At the PBEsol level, CoIr5Si3 [#119] shows an average volume per atom of 14.2 Å^3/atom.
According to PET-MAD-S 1.6 (machine-learned potential), PbHg3Te4 [Cm] has an average volume per atom of 38.2 Å^3/atom.
At the HSE06 level, Heusler TiFe2Ge shows an average volume per atom of 11.7 Å^3/atom.
At the PBEsol level, Au12Zn3Cu [#229] shows an average volume per atom of 16.3 Å^3/atom.
At the r²SCAN level, Cu2Ga2SeTe3 [#8] shows an average volume per atom of 26.0 Å^3/atom.
At the PET-MAD-S 1.6 (machine-learned potential) level, Mg2Zn3SSe4 [R3m] (-1.5% biaxial strain in the (10-10) plane) shows an average volume per atom of 23.0 Å^3/atom.
At the MACE-MPA-0 (machine-learned potential) level, MnFeCo4Ga2 [#160] (+1.2% (11-20) biaxial strain) shows an average volume per atom of 12.1 Å^3/atom.
According to PBEsol, MgZnBiSbN4 [#7] (-1% (001) biaxial strain) has an average volume per atom of 14.7 Å^3/atom.
According to PBEsol, low-temperature monoclinic BaBiO3 [P21/c] (+2% biaxial strain in the (001) plane) has an average volume per atom of 16.8 Å^3/atom. Experimentally, unstrained BaBiO3 (P21/c) has a volume of 16.36 Å³/atom (diffraction).
At the PBEsol level, Ni7Pd2 [#162] shows an average volume per atom of 11.5 Å^3/atom.
At the r²SCAN level, RuAl2 [#139] (+2% uniaxial strain parallel to [110]) shows an average volume per atom of 13.9 Å^3/atom.
At the HSE06 level, TiAlMo5 [#42] (6 GPa) shows an average volume per atom of 15.0 Å^3/atom.
According to r²SCAN, Sc3Pd2Zn3Ga [#174] has an average volume per atom of 17.2 Å^3/atom.
According to r²SCAN, Ir5CuAl4 [#123] (-1% (001) biaxial strain) has an average volume per atom of 13.2 Å^3/atom.
At the PET-MAD-S 1.6 (machine-learned potential) level, CdNbF6 [#225] shows an average volume per atom of 18.6 Å^3/atom.
At the HSE06 level, CuNiO2 [#98] (+2% (100) biaxial strain) shows an average volume per atom of 10.3 Å^3/atom.